Task: estimate the r2SCAN result for Al2CaF2O8Sr5 [Fmm2].
Answer: E above hull 9 meV per atom, cohesive energy (E_coh) 5.74 eV per atom and theoretical density 4.68 g/cm3

Task: estimate the HSE06 result for AsGd2O2SbZn2 [P4mm].
Answer: calculated bandgap energy 1.19 eV

Q: What does r2SCAN give for Y3CuZn [Cmcm]?
A: The atomic volume is 24.1 Å³/atom.

Q: What does r2SCAN give for Ir2NiSc [P4/mmm]?
A: The single-crystal elastic constant C11 is 353 GPa, the single-crystal elastic constant C12 is 160 GPa, the single-crystal elastic constant C13 is 184 GPa, the single-crystal elastic constant C33 is 298 GPa, the single-crystal elastic constant C44 is 142 GPa and the single-crystal elastic constant C66 is 154 GPa.

Q: What does r2SCAN give for Ag2Au8Si [Imm2]?
A: The reflectance at a wavelength of 450 nm is 54 %, the reflectance at a wavelength of 550 nm is 70 %, the reflectance at a wavelength of 633 nm is 77 % and the reflectance at a wavelength of 650 nm is 78 %.

Task: estimate the r2SCAN result for Pd2SeTe2 [P21/m].
Answer: absorption cross section per particle volume (C_abs/V) for a small sphere immersed in water, 400 to 700 nm 21 μm²/μm³ and absorption cross section per particle volume (C_abs/V) for a small sphere immersed in water, 700 to 1350 nm 4.4 μm²/μm³

Q: What does r2SCAN give for Fe3MnSi8 [P4/mmm]?
A: The reflectance at a wavelength of 450 nm is 43 %, the reflectance at a wavelength of 550 nm is 45 %, the reflectance at a wavelength of 633 nm is 43 % and the reflectance at a wavelength of 650 nm is 43 %.

Q: What does r²SCAN+rVV10 give for PTe5Y6 [C2/m]?
A: The NN Y–P separation is 2.72 Å and the NN Y–Te separation is 3.05 Å.

In experiments on K2CO3 (P21/c), the volume is 15.71 Å³/atom (diffraction).
Task: estimate the r2SCAN result for β-pearl ash.
Answer: atomic volume 15.5 Å³/atom

Q: What does r2SCAN give for Ba3Mg7In2 [P2/m]?
A: The single-crystal elastic constant C46 is 3.7 GPa.

Task: estimate the r2SCAN result for FeRhV6 [Cmmm].
Answer: single-crystal elastic constant C11 307 GPa, single-crystal elastic constant C12 102 GPa, single-crystal elastic constant C13 101 GPa, single-crystal elastic constant C22 272 GPa, single-crystal elastic constant C23 158 GPa and single-crystal elastic constant C33 267 GPa

Task: estimate the HSE06 result for Br4CsGeK [I4mm].
Answer: calculated bandgap energy 1.67 eV

Task: estimate the r²SCAN+rVV10 result for C2H6AlCl3Se [Pbcm].
Answer: CBM effective mass 1.30 m_e

Task: estimate the r²SCAN+rVV10 result for MgMnTe2 [R3m].
Answer: NN Mn–Te separation 2.72 Å and NN Mg–Te separation 2.77 Å

As measured, Sr2Fe2O5 (Ima2) has a formation enthalpy of -509.6 kcal/mol (298 K).
Q: What does r²SCAN+U give for Sr2Fe2O5 [Fmmm]?
A: The formation energy from the elements is -2.39 eV per atom.

Q: What does r2SCAN give for EuGeZn [P63/mmc]?
A: The unscreened Drude ħω_p is 2.21 eV, the lowest bare plasma energy over all polarisations is 1.70 eV, the lowest plasmon excitation energy is 12.86 eV, the solar-weighted absorptance of an optically thick sample is 55 %, the visible light transmittance of a 10 nm film is 26 % and the width of the energy range where the principal components of Re ε differ in sign is 0.00 eV.

Task: estimate the r2SCAN result for Se4V2Zn [I41/amd].
Answer: NN Zn–Se separation 2.43 Å and NN V–Se separation 2.56 Å

Task: estimate the r2SCAN result for LiYb2Cl5 [C2/c].
Answer: formation energy from the elements -2.48 eV per atom

Q: What does r2SCAN give for Ba4O10Ti3 [Fmm2]?
A: The mean net atomic charge of Ba from Bader analysis is 1.56 e, the mean net atomic charge of Ti from Bader analysis is 2.29 e and the mean net atomic charge of O from Bader analysis is -1.31 e.

Q: What does r2SCAN give for Ba2PtAu3Sn4 [P-4m2]?
A: The interband imaginary permittivity ε″ at 0.5 eV is 49, the interband imaginary permittivity ε″ at 0.75 eV is 32, the interband imaginary permittivity ε″ at 1 eV is 27, the interband imaginary permittivity ε″ at 1.25 eV is 25, the interband imaginary permittivity ε″ at 1.5 eV is 19 and the interband imaginary permittivity ε″ at 2 eV is 15.

Q: What does r²SCAN+rVV10 give for Cl6InPuSr [P-31c]?
A: The Pu-site μ_spin magnitude (incl. SOC) is 4.55 μ_B and the total spin magnetic moment with spin-orbit coupling is 4.86 μB per formula unit.

Q: What does r²SCAN+U give for Ni2O9PuSr3 [P-3m1]?
A: The NN Ni–O separation is 1.96 Å, the NN Pu–O separation is 2.00 Å and the NN Sr–O separation is 2.56 Å.

Task: estimate the r²SCAN+U result for Mn2NbO24P6Ti3 [R3].
Answer: K0 132 GPa

Q: What does r2SCAN give for YCoGe [P4/nmm]?
A: The formation energy from the elements is -0.65 eV per atom.